Computed values

C2H3AuClN in No. 11, under 1 GPa / evGW0@r²SCAN / calculated band gap Eg: 5.6 eV
HfCuIn in No. 189 / DFT-HSE06 / calculated band gap Eg: 0.0 eV
CaCrCoC2 in No. 119, parallel spin configuration / DFT-r2SCAN (remark: doubtful) / maximum local spin moment: 1.210 Bohr magnetons
Ta3Ru4Cu in No. 47, uniaxial strain ε = -1% along [001] / DFT-PBEsol / N(E) within ~0.2 eV of EF: 0.364 states/eV per atom / E_strained − E_unstrained: 0.959 meV/atom / uniaxial stress σ (positive in tension): -1.965 GPa
Y3ScGa2Se6 in No. 8, biaxial ε∥ = +0.8%, (100) plane / HISS / volume per atom: 25 Å^3/atom
C5Cl3MnO5Sn in No. 14, ε_biax = +2% in the (001) plane, all other strains zero / r²SCAN+rVV10 / CBM effective mass: 1.95 m₀
TiNbInC in No. 164 / DFT-PBEsol / N(E) within ~0.2 eV of EF: 0.325 states/eV per atom / polycrystalline shear modulus in the Voigt-Reuss-Hill approximation: 108.0 GPa / aggregate Young's modulus Y (VRH): 263.3 GPa / stiffness matrix element C11: 312.7 GPa / stiffness matrix element C12: 78.71 GPa / stiffness matrix element C13: 86.79 GPa
V3CrC4 in No. 123 / GFN1-xTB (tight binding) / stiffness matrix element C44: 91.08 GPa / νH: 0.302 / longitudinal sound velocity vl (polycrystalline): 7.983 km s⁻¹ / polycrystalline transverse sound velocity: 4.255 km s⁻¹ / elastic Debye temperature θD: 700.1 K
Co5Ni in No. 65, uniaxial strain ε = +1.6% along [100] / v2-sregTM / net magnetic moment μ: 1.5 μ_B/atom
MoCu3Co2 in No. 187 / mBEEF / volume per atom: 12 Å^3/atom
BiTaO4 in Cmcm / DFT-PBEsol / median optical transition energy E_med: 6.975 eV
Ba2Lu2O5 in No. 123 / DFT-PBEsol / CBM effective mass: 0.66 m₀
Zn3CdHg2S6 in No. 1 / DFT-r2SCAN / volume per atom: 22 Å^3/atom
In2PbMo2O8 in No. 166 / OFR2 / directionally averaged hole effective mass (harmonic mean): 1.459 m₀
SnTiH6 in No. 225 / DFT (LDA) / N(E) within ~0.2 eV of EF: 0.900 states/eV per atom / spin polarization P close to the Fermi level: 80.21 % / polycrystalline shear modulus in the Voigt-Reuss-Hill approximation: 14.30 GPa / aggregate Young's modulus Y (VRH): 38.31 GPa / stiffness matrix element C11: 125.1 GPa / stiffness matrix element C12: -2.74 GPa
Hf2NbGa in Cmcm / DFT-r2SCAN / ΔEf: -0.3 eV per atom
CsTlTcFCl5 in P4mm / SCAN+rVV10 / N(E) within ~0.4 eV of EF: 0.856 states/eV per atom
ordered NaInAs0.75P0.25 in No. 1 / DFT-r2SCAN / ΔEf: -0.5 eV per atom
ZrVS2Se2 in P-3m1, -1% biaxial strain in the (0001) plane / rev-vdW-DF2 / spin polarization P close to the Fermi level: 35.24 % / maximum local spin moment: 1.014 Bohr magnetons / E_strained − E_unstrained: 1.933 meV/atom / mean biaxial stress (tension positive): -1.315 GPa
CdTiWO6 in P-31c / PET-MAD-S 1.6 (machine-learned potential) / bulk modulus B0: 133 GPa
thoreaulite (SnTa2O6) / DFT-PBEsol / ΔEf: -2.6 eV per atom
YGe3 in No. 139 / DFT-PBEsol / lowest zone-center optical phonon frequency (negative if imaginary): 42.89 1/cm
ordered Mg5N2Se0.5S1.5 in No. 1 / TM (remark: doubtful: it includes the strain energy of another functional's geometry) / ΔEf: -1.0 eV per atom
C7H5Br2NO2 in No. 2, under 4.5 GPa / HSE06+D3 / cell parameter a: 4.038 Å / lattice parameter b: 8.325 Å / cell parameter along the c axis: 11.01 Å / density: 2.834 g/cc / mean nearest-neighbor separation: 1.232 Å / smallest first-neighbour distance of nitrogen: 1.276 Å; vs experiment: C7H5Br2NO2 (P-1): a = 4.259, b = 8.674, c = 12.083 Å (single crystal, 293 K, single-crystal X-ray diffraction, on the paper's own axes)